| crystal | symmetry | case | theory | remark | result | experiment |
|---|---|---|---|---|---|---|
| Ru4NiGe5 | C2/m | - | PBEsol | without LO-TO splitting | top optical phonon 230 cm⁻¹ | - |
| C2H8FN4O4P | Cc | -1% uniaxial strain along [001] | DD-RSH-CAM | - | calculated band gap 9.6 eV | - |
| WCoCu4 | F-43m | - | PBEsol | - | density 11.67 g/cm³; mean distance to the nearest neighbour 2.451 Å; lattice constant a 6.564 Å; mean distance from the W site to its 16 nearest neighbours 2.752 Å | - |
| scheelite-type yttrium orthovanadate | I41/a | - | r2SCAN | - | volume 12 Å³ per atom | YVO4 (I41/amd): volume 13.28 Å³/atom (diffraction) |